{"compound": "Cs2ZnSn3Se8", "space_group": "P212121", "method": "rVV10", "formation energy [eV per atom]": -0.7}
{"compound": "tetragonal titanium dodecaberyllide", "method": "HSEsol", "C33 [GPa]": 336, "C44 [GPa]": 143, "C66 [GPa]": 126}
{"compound": "defect chalcopyrite cadmium gallium sulfide", "method": "RPBE", "calculated smallest valence-to-conduction band separation at the same k-point [eV]": 2.04, "experimental value": "smallest direct gap = 3.25 eV (thiogallate, 300 K, forbidden transition, optical)"}
{"compound": "cubic EuTiO3 (europium titanium oxide)", "space_group": "Pm-3m", "method": "HSE06+D3", "modulus of elasticity in shear (isotropic) [GPa]": 130, "orientation-averaged Young's modulus [GPa]": 323, "ν (polycrystalline)": 0.241, "C11 [GPa]": 393, "C12 [GPa]": 116, "C13 [GPa]": 116, "experimental value": "Young's modulus = 280 GPa (from the resonant ultrasound elastic moduli of Li et al.), C11 = 307.2 GPa (cubic perovskite, single crystal, 288 K, resonant ultrasound spectroscopy), C12 = 107.1 GPa (at 288 K, by resonant ultrasound spectroscopy, on a single crystal)"}